DFT results

RPBE+D3(BJ) run on wurtzite AlN (P63mc, no. 186), +2% (0001) biaxial strain, out-of-plane dimension fixed finished: average electron effective mass = 0.40 m0
PBEsol+D3 run on rock salt MgSe finished: average electron effective mass = 0.29 m0
DFT-LDA run on MgIn2S4 (Fd-3m) finished: average electron effective mass = 0.15 m0
GLLB-SC run on wurtzite Si0.5Ge0.5 (P63mc, no. 186), -1.6% biaxial strain parallel to (0001) finished: average electron effective mass = 0.27 m0
DFT (PBEsol) run on cristobalite-type BPO4 (I-4, no. 82), +0.5% biaxial strain parallel to (001) finished: average electron effective mass = 0.58 m0
rSCAN run on InGa3P4 (P-4m2) (remark: doubtful) finished: average electron effective mass = 0.21 m0
LAK run on ordered Sc0.5In0.5N (P4/nmm, no. 129) finished: average electron effective mass = 0.37 m0
DFT (PBEsol) run on K4Cl3F (Pm-3m, no. 221) finished: average electron effective mass = 0.47 m0
DFT-LDA run on AlBNP (P3m1, no. 156), uniaxial strain ε = -0.5% along [11-20] finished: average electron effective mass = 0.42 m0
GLLB-SC run on InAlP2 (P-4m2), +2.4% biaxial strain in the (100) plane, other dimensions held (remark: doubtful) finished: average electron effective mass = 0.32 m0
LDA (VWN) run on Cu2O (Pn-3m, no. 224), -0.5% biaxial strain parallel to (001) finished: average electron effective mass = 0.95 m0 [experiment: unstrained Cu2O (cuprite, Pn-3m): electron mass 1 m_e (single crystal, 1.2 K, magneto-absorption up to 32 T with exciton level fit)]
DFT (PBEsol) run on gamma-AgI finished: average electron effective mass = 0.15 m0 [experiment: AgI (phase not stated): electron mass 0.53 m_e (weighted average over directions)]
revPBE run on LiF (Fm-3m, no. 225) finished: average electron effective mass = 0.89 m0
DFT (PBEsol) run on ordered Rb0.75K0.25I (Pm-3m, no. 221) finished: average electron effective mass = 0.33 m0
DFT (PBEsol) run on AlBNAs (R3m) (remark: doubtful: the gap is so narrow that the bands may be inverted) finished: average electron effective mass = 0.34 m0
revPBE+D3(BJ) run on ordered Ga0.5Al0.5N (R3m, no. 160) finished: average electron effective mass = 0.24 m0